DFT results

O1 Zn1, uniaxial strain ε = +2% along [11-20] by PBE (remark: without LO-TO splitting) -> maximum zone-center phonon frequency (no LO-TO splitting) 506 1/cm [experiment: O1 Zn1 (P63mc): highest zone-centre phonon = 552 cm⁻¹ (the silent B1 mode, at 10 K, by inelastic neutron scattering, on a single crystal)]
Cr1 Ir3 (space group Pm-3m, No. 221) by PBEsol (remark: without LO-TO splitting) -> maximum zone-center phonon frequency (no LO-TO splitting) 188 1/cm
wurtzite CdS (space group P63mc), +1% biaxial strain in the (10-10) plane by SevenNet-l3i5+D3(BJ) (machine-learned potential) (remark: without LO-TO splitting) -> maximum zone-center phonon frequency (no LO-TO splitting) 283 1/cm [experiment: CdS (F-43m): highest zone-centre phonon = 246 cm⁻¹ (film, 4.1 nm, 100 K, in situ resonant Raman)]
cubic K2HfCl6 by PBE (remark: without LO-TO splitting) -> maximum zone-center phonon frequency (no LO-TO splitting) 327 1/cm
Bi1 In1 (space group Pmmn, No. 59) by PET-OMAD-S (machine-learned potential) (remark: without LO-TO splitting) -> maximum zone-center phonon frequency (no LO-TO splitting) 120 1/cm
Cd7 Mg1 Se8 (space group P3m1, No. 156) by PET-OMat-S (machine-learned potential) (remark: without LO-TO splitting) -> maximum zone-center phonon frequency (no LO-TO splitting) 282 1/cm
NbMo (space group R-3m) by PBEsol (remark: without LO-TO splitting) -> maximum zone-center phonon frequency (no LO-TO splitting) 233 1/cm
Mo3 S8 W1 (space group Cm, No. 8), +1.5% strain along the [001] axis, no transverse cell relaxation by PBE+D3(BJ) (remark: without LO-TO splitting) -> maximum zone-center phonon frequency (no LO-TO splitting) 464 1/cm
Ga2 Se1 Te1, 2D sheet by PBEsol (remark: without LO-TO splitting) -> maximum zone-center phonon frequency (no LO-TO splitting) 291 1/cm
Al2 N1 P1 (space group P3m1, No. 156), uniaxial strain ε = -1.2% along [1-100] by PW91 (remark: doubtful: the k-mesh, or the interpolation on it, may be too coarse; without LO-TO splitting) -> maximum zone-center phonon frequency (no LO-TO splitting) 629 1/cm
Al2 Mo1 (space group P4/mmm, No. 123) by EAM (force field) (remark: without LO-TO splitting) -> maximum zone-center phonon frequency (no LO-TO splitting) 257 1/cm
CsCl-type AuMg by PET-OMat-S (machine-learned potential) (remark: without LO-TO splitting) -> maximum zone-center phonon frequency (no LO-TO splitting) 188 1/cm
B1 InN, uniaxial strain ε = +1.5% along [001] by MACE-MPA-0 (machine-learned potential) (remark: without LO-TO splitting) -> maximum zone-center phonon frequency (no LO-TO splitting) 231 1/cm [experiment: InN (F-43m): highest zone-centre phonon = 457 cm⁻¹ (film, Raman scattering)]
Pb3Zn3STe5 (space group P3m1) by PET-OMat-S+D3(BJ) (machine-learned potential) (remark: without LO-TO splitting) -> maximum zone-center phonon frequency (no LO-TO splitting) 228 1/cm
Ge1 Si3 (space group P3m1, No. 156) by LDA (remark: without LO-TO splitting) -> maximum zone-center phonon frequency (no LO-TO splitting) 503 1/cm [experiment: Si0.75Ge0.25 (diamond-type random alloy, Fd-3m): highest zone-centre phonon = 502 cm⁻¹ (film, 300 K, Raman scattering)]
Ca1 Cd1 F2 I2 (space group R-3m, No. 166) by PET-MAD-S 1.6+D3(BJ) (machine-learned potential) (remark: without LO-TO splitting) -> maximum zone-center phonon frequency (no LO-TO splitting) 419 1/cm
Ga2 P1 Sb1 (space group P-4m2, No. 115), (001) in-plane biaxial strain of +1.5%, no out-of-plane cell relaxation by PET-MAD-S 1.6 (machine-learned potential) (remark: without LO-TO splitting) -> maximum zone-center phonon frequency (no LO-TO splitting) 313 1/cm
As5 In8 P3 (space group Amm2, No. 38) by GFN1-xTB (tight binding) (remark: without LO-TO splitting) -> maximum zone-center phonon frequency (no LO-TO splitting) 338 1/cm
Y2ScInN4 (space group P2/m), -1.5% biaxial strain in the (010) plane, other dimensions held by MACE-MPA-0+D3(BJ) (machine-learned potential) (remark: without LO-TO splitting) -> maximum zone-center phonon frequency (no LO-TO splitting) 594 1/cm
Mg1 S3 Se1 Zn3 (space group P3m1, No. 156) by PET-OMat-S (machine-learned potential) (remark: without LO-TO splitting) -> maximum zone-center phonon frequency (no LO-TO splitting) 351 1/cm
Lu2 O3 (space group Ia-3, No. 206) by PBEsol (remark: without LO-TO splitting) -> maximum zone-center phonon frequency (no LO-TO splitting) 603 1/cm [experiment: highest zone-centre phonon = 612 cm⁻¹ (Raman)]
Ga1 P3 Sb2 (space group Imm2, No. 44) by PBEsol (remark: without LO-TO splitting) -> maximum zone-center phonon frequency (no LO-TO splitting) 310 1/cm
dhcp Al (space group P63/mmc, No. 194) by PET-OMAD-S (machine-learned potential) (remark: without LO-TO splitting) -> maximum zone-center phonon frequency (no LO-TO splitting) 315 1/cm
B2 PtAl (space group Pm-3m, No. 221) by LAK (remark: without LO-TO splitting) -> maximum zone-center phonon frequency (no LO-TO splitting) 210 1/cm
TaGe (space group P63/mmc) by MACE-MPA-0 (machine-learned potential) (remark: without LO-TO splitting) -> maximum zone-center phonon frequency (no LO-TO splitting) 223 1/cm
In3GaAs2Bi2 (space group P-4m2) by PBE (remark: without LO-TO splitting) -> maximum zone-center phonon frequency (no LO-TO splitting) 189 1/cm
Ga1 Ge1 O7 Sc1 Si1 (space group P1, No. 1) by r2SCAN (remark: without LO-TO splitting) -> maximum zone-center phonon frequency (no LO-TO splitting) 1075 1/cm
SnPbSi2P2As2 (space group Cm) by PET-MAD-S 1.6 (machine-learned potential) (remark: doubtful: it relaxed to a cell whose proportions differ from the given one's by over 8%; without LO-TO splitting) -> maximum zone-center phonon frequency (no LO-TO splitting) 379 1/cm
Cl3 P1 Y2 (space group P4/mmm, No. 123) by MACE-MPA-0 (machine-learned potential) (remark: without LO-TO splitting) -> maximum zone-center phonon frequency (no LO-TO splitting) 244 1/cm
Al3NP2 (space group P3m1), +3% biaxial strain in the (0001) plane, other dimensions held by r2SCAN (remark: without LO-TO splitting) -> maximum zone-center phonon frequency (no LO-TO splitting) 674 1/cm
cubic NbC, +0.75% isotropic strain within the (001) plane by MEAM (force field) (remark: without LO-TO splitting) -> maximum zone-center phonon frequency (no LO-TO splitting) 545 1/cm [experiment: unstrained NbC (Fm-3m): zone-centre TO phonon = 17 THz (zone-centre optical mode, TO and LO not distinguished)]
Ag2 Nb1 O6 Ta1 (space group R-3, No. 148) by r2SCAN (remark: without LO-TO splitting) -> maximum zone-center phonon frequency (no LO-TO splitting) 907 1/cm